DFT results

tetragonal sodium niobate [P4/mbm, tetragonal] by GGA-PBE → volume per atom 12 Å³ per atom; vs experiment: NaNbO3 (Pbcm): volume 11.88 Å³/atom (diffraction)
AlGaO3 [Cm, monoclinic], (010) in-plane biaxial strain of -1% by GGA-PBE → volume per atom 10 Å³ per atom